crystal  space group  system  functional  result  measured
ZnTe  F-43m  -  GLLB-SC  electron effective mass 0.09 m_e  electron mass 0.13 m_e
GaBN2  P3m1  -  PET-OMat-S (machine-learned potential)  volume 9 Å³/atom  -
Ga4AlP4As  Imm2  (100) surface, 7.8 Å thick film  DFT (PBEsol)  theoretical band gap 1.1 eV  -
Cd4P6ICl  C2  -  PET-OMat-S (machine-learned potential)  formation energy -0.3 eV/atom  -